DFT results

Task: estimate the r2SCAN meta-GGA result for Br1 Cl2 Cs2 Cu2 I1 (#38) (+4.5% uniaxial strain parallel to [001]).
Answer: energy relative to the unstrained cell 2.902 meV/atom and uniaxial stress, positive in tension 0.650 GPa

Q: What does r2SCAN meta-GGA give for Hf1 Mo1 Rh1 Zr1 (#99) (P = 3 GPa)?
A: The calculated band gap is 0.0 eV.

Q: What does DFT (PBEsol) give for Al1 Rh1 Ru1 (#63) (fixed RuCoAl cell)?
A: The lowest optical phonon at the zone centre (negative if imaginary) is -111.2 cm⁻¹.

Task: estimate the PET-OMAD-S (machine-learned potential) result for rutile GeO$_2$ (#136) (ε$_{biax}$ = +2% in the (110) plane).
Answer: energy relative to the unstrained cell 14.09 meV/atom and mean in-plane stress, positive in tension 11.44 GPa

Q: What does DD-r²SCANH give for Al2 In1 N4 Y1 (#82)?
A: The calculated band gap is 3.3 eV.

Task: estimate the HSE06 hybrid DFT result for Ti6Nb2VZn3 (Cmmm) (+2.4% biaxial strain in the (001) plane).
Answer: density of states within about 0.4 eV of the Fermi level 0.992 states/eV per atom, energy relative to the unstrained cell 7.239 meV/atom and mean in-plane stress, positive in tension 2.813 GPa

Task: estimate the DFT (PBEsol) result for Mo1 Ni1 Ru1 W1 (#25).
Answer: Poisson's ratio (Hill average) 0.331, longitudinal speed of sound in a polycrystal 5.770 km/s, transverse speed of sound in a polycrystal 2.897 km/s and elastic Debye temperature 404.3 K

Q: What does HSE06 hybrid DFT give for Si1 Sr1 Y1 (#139)?
A: The energy of formation is -0.5 eV/atom.

Q: What does mBEEF give for Hf4RuAl (I422)?
A: The density of states within about 0.2 eV of the Fermi level is 0.949 states/eV per atom.

Q: What does AM05 give for Au1 La1 Sb2 (#129)?
A: The density of states within about 0.2 eV of the Fermi level is 0.285 states/eV per atom.

Q: What does GAM give for O2 Sr1 (#63)?
A: The volume is 18 Å³/atom.
Experiment gives O2 Sr1 (I4/mmm) a volume of 13.76 Å³/atom (diffraction).

Task: estimate the TM result for Ag4 Al1 Ti1 (#65) (remark: doubtful: it includes the strain energy of another functional's geometry).
Answer: energy of formation 0.0 eV/atom

Q: What does LAK give for Br4 Cl2 Rb2 Zr1 (#12) (remark: doubtful: it includes the strain energy of another functional's geometry)?
A: The energy of formation is -2.1 eV/atom.

Task: estimate the SevenNet-l3i5 (machine-learned potential) result for Ca3 Hf2 O9 Zr1 (#65).
Answer: energy of formation -3.2 eV/atom

Q: What does HSE06 hybrid DFT give for As3 Au4 P1 Sr4 (#44) (ε$_{biax}$ = -0.5% in the (001) plane)?
A: The calculated band gap is 0.7 eV.

Q: What does rVV10 give for Hf1 S1 Te5 Ti1 Zr1 (#1)?
A: The energy of formation is -0.9 eV/atom.

Q: What does WC give for Cs1 F5 Pb2 (#139)?
A: The energy of formation is -2.5 eV/atom.

Q: What does r2SCAN meta-GGA give for C4 Mo1 Ti4 W1 (#6) (ε$_{biax}$ = +1.5% in the (001) plane)?
A: The lattice constant a is 5.340 Å, the lattice constant b is 3.083 Å, the lattice constant c is 7.417 Å, the density is 7.275 g/cm³, the mean distance to the nearest neighbour is 2.120 Å and the shortest distance from Ti to its first shell of neighbours is 2.103 Å.

Task: estimate the r2SCAN meta-GGA result for Al5 As1 P4 (#44) (P = 8 GPa).
Answer: volume 19 Å³/atom

Q: What does DFT (PBEsol) give for Ag1 Hf1 Pt1 (#107)?
A: The density of states within about 0.2 eV of the Fermi level is 0.344 states/eV per atom, the mean Fermi velocity is 5.677 10⁵ m/s, the shear modulus (Hill average) is 65.88 GPa, the Young's modulus (Hill average) is 175.3 GPa, the elastic constant C11 is 223.9 GPa and the elastic constant C12 is 177.6 GPa.

Q: What does MACE-MPA-0 (machine-learned potential) give for LaNiCuGa (R3m) (+3% uniaxial strain along [1-100], other dimensions held)?
A: The energy relative to the unstrained cell is 6.422 meV/atom and the uniaxial stress, positive in tension is 3.441 GPa.

Q: What does OFR2 give for S2 Se3 Zn5 (#44) (-2.4% uniaxial strain parallel to [010])?
A: The calculated band gap is 1.7 eV.
In experiments on ZnS0.4Se0.6 (alloy, F-43m), the band gap is 2.83 eV (film, optical transmittance).

Q: What does HSE06 hybrid DFT give for B1 Pt3 Y1 (#99)?
A: The calculated band gap is 0.0 eV.

Q: What does DFT (PBEsol) give for MgGa2Zn2 (I4/mmm)?
A: The lowest optical phonon at the zone centre (negative if imaginary) is 76.04 cm⁻¹.